First-principles data

crystal, symmetry, system, theory, remark, result, experiment
VNb7, P2/m, [010] axis strained uniaxially by +1.6%, GFN1-xTB (tight binding), -, volume 18 Å³/atom, -
InGaSe2, P-6m2, -, PET-OMat-S+D3(BJ) (machine-learned potential), -, formation energy -0.5 eV/atom, -
ordered Ge0.25Si0.75, R3m, -, DFT (LDA), without LO-TO splitting, highest zone-center phonon frequency 502 cm-1, "Ge0.25Si0.75 (diamond-type random alloy, Fd-3m): highest zone-centre phonon = 502 cm⁻¹ (film, 300 K, Raman scattering)"
Sc2Ge2S5, P-3m1, -, rev-vdW-DF2, -, density 3.531 g/cm³; mean distance to the nearest neighbour 2.598 Å; lattice constant a 3.762 Å; lattice constant c 15.18 Å; mean distance from the S site to its first shell of neighbours 2.655 Å, -
CoMoB, Pnma, biaxially strained by +1% in the (010) plane, DFT-PBE, -, lattice constant a 5.797 Å; lattice constant b 3.209 Å; lattice constant c 6.673 Å; density 8.867 g/cm³; mean distance to the nearest neighbour 2.177 Å; shortest distance from B to its first shell of neighbours 2.073 Å, "CoMoB (Pnma): a = 5.767, b = 3.251, c = 6.649 Å (diffraction, on the paper's own axes)"
L12 Zn3Ti, -, using the VZn3 cell parameters, rSCAN, -, density of states within about 0.2 eV of the Fermi level 0.707 states/eV per atom; mean Fermi velocity 3.920 10⁵ m/s; spin polarisation near the Fermi level -5.96 %; largest spin moment on one atom 0.129 μB, -
thallium gallium sulfide, P-6m2, -, HSE06@PBE, -, computed smallest direct gap 1.105 eV, "TlGaS2 (monoclinic, C2/c): smallest direct gap = 2.62 eV (single crystal, low temperature, exciton peak plus estimated exciton binding energy, exciton absorption)"
Mn2OSe, P-4m2, biaxially strained by +1% in the (001) plane, PET-OMat-S (machine-learned potential), -, volume 19 Å³/atom, -